{"compound": "ZrSiP2", "space_group": "Pm", "method": "r²SCAN", "volume [Å³ per atom]": 17.0}
{"compound": "orthorhombic Zn4BeSeTe4", "space_group": "Imm2, #44", "method": "PBEsol", "volume [Å³ per atom]": 25.6}
{"compound": "orthorhombic lanthanum gold sulfide LaAuS2", "space_group": "Pmma, #51", "method": "PBEsol", "volume [Å³ per atom]": 24.3}
{"compound": "Se4I4Br3Cl", "space_group": "P1", "method": "rVV10", "volume [Å³ per atom]": 36.1}
{"compound": "rhombohedral magnesium lead tin selenide MgPb2Sn2Se5", "space_group": "R3m, #160", "method": "r²SCAN", "volume [Å³ per atom]": 26.9}
{"compound": "TaAu", "space_group": "P4/mmm", "method": "HISS", "volume [Å³ per atom]": 17.2}
{"compound": "TiWPtAl3", "space_group": "Amm2", "method": "LDA", "volume [Å³ per atom]": 14.6}
{"compound": "monoclinic SiO2", "space_group": "C2, #5", "system": "uniaxial [100] strain of -0.75%", "method": "non-SCC DFTB (tight binding)", "volume [Å³ per atom]": 16.2, "expt.": "unstrained SiO2 (P3221): volume 13.03 Å³/atom (diffraction)"}
{"compound": "Cs2RbKS2", "space_group": "P-4m2", "method": "SCAN+rVV10", "volume [Å³ per atom]": 40.3}
{"compound": "Pb2AlNbO6", "space_group": "I4/m", "method": "SevenNet-l3i5 (machine-learned potential)", "volume [Å³ per atom]": 12.5}
{"compound": "ScPt2Ga", "space_group": "P63/mmc", "method": "r²SCAN", "volume [Å³ per atom]": 17.1}
{"compound": "SrAl2Te4", "space_group": "I422", "system": "-2.25% biaxial strain in the (001) plane", "method": "r2SCAN-L", "volume [Å³ per atom]": 32.4}
{"compound": "Mn3Ge", "space_group": "I4/mmm", "system": "-0.5% biaxial strain in the (100) plane", "method": "r²SCAN", "remark": "not the ground state", "volume [Å³ per atom]": 13.1}
{"compound": "orthorhombic PbCsBr2Cl", "space_group": "Cmc2_1, #36", "method": "r2SCAN+SOC", "volume [Å³ per atom]": 37.0}
{"compound": "Al3PAs2", "space_group": "Imm2", "system": "at 8 GPa", "method": "r²SCAN", "volume [Å³ per atom]": 20.3}
{"compound": "triclinic tantalum silver chloride Ta2AgCl12", "space_group": "P-1, #2", "method": "LDA", "volume [Å³ per atom]": 22.4}
{"compound": "chalcopyrite GaCuSe2", "method": "r2SCAN+D3(BJ)-ATM", "volume [Å³ per atom]": 21.6, "expt.": "volume 21.76 Å³/atom (293 K, diffraction)"}
{"compound": "tetragonal niobium tungsten ruthenium silicide NbWRu6Si4", "space_group": "I4/mmm, #139", "method": "rev-vdW-DF2", "volume [Å³ per atom]": 13.4}
{"compound": "hexagonal hafnium aluminum tin carbide Hf4AlSnC2", "space_group": "P-6m2, #187", "method": "r2SCAN+SOC", "volume [Å³ per atom]": 16.9}
{"compound": "cubic double perovskite MnSr2TeO6", "method": "HSE06", "remark": "not the ground state", "volume [Å³ per atom]": 13.0}
{"compound": "r-BN", "space_group": "R3m", "system": "-1% biaxial strain in the (0001) plane", "method": "LDA", "volume [Å³ per atom]": 8.3, "expt.": "unstrained BN (F-43m): volume 5.91 Å³/atom (diffraction)"}
{"compound": "triclinic AlInCu2Se3S", "space_group": "P1, #1", "method": "r²SCAN", "volume [Å³ per atom]": 22.2}
{"compound": "YScS2", "space_group": "P4/mmm", "method": "revTPSS", "volume [Å³ per atom]": 19.4}
{"compound": "tetragonal SrAl intermetallic", "space_group": "I4/mmm, #139", "method": "PBEsol", "volume [Å³ per atom]": 29.2}
{"compound": "monoclinic Zr2P2O", "space_group": "C2/m, #12", "system": "(100) biaxial strain, ε = -1%", "method": "r²SCAN", "volume [Å³ per atom]": 18.7}
{"compound": "Rh", "method": "LDA", "volume [Å³ per atom]": 13.3, "expt.": "volume 13.75 Å³/atom (diffraction)"}
{"compound": "hexagonal GaTi4C2As", "space_group": "P-6m2, #187", "method": "PBEsol", "volume [Å³ per atom]": 13.1}
{"compound": "hexagonal TiPdAl intermetallic", "space_group": "P6_3/mmc, #194", "method": "HSE12", "volume [Å³ per atom]": 15.1}
{"compound": "tetragonal TiPt2 intermetallic", "space_group": "I4/mmm, #139", "method": "r2SCAN+D3(BJ)+SOC", "volume [Å³ per atom]": 15.3}
{"compound": "Y3AlC", "space_group": "Pm-3m", "method": "LDA", "volume [Å³ per atom]": 22.0}
{"compound": "Zr4AuIn", "space_group": "P2/m", "method": "HSE06", "volume [Å³ per atom]": 21.6}
{"compound": "tetragonal ZnCN2", "space_group": "I-4m2, #119", "method": "PBEsol", "volume [Å³ per atom]": 12.9, "expt.": "ZnCN2 (I-42d): volume 13.16 Å³/atom (293 K, diffraction)"}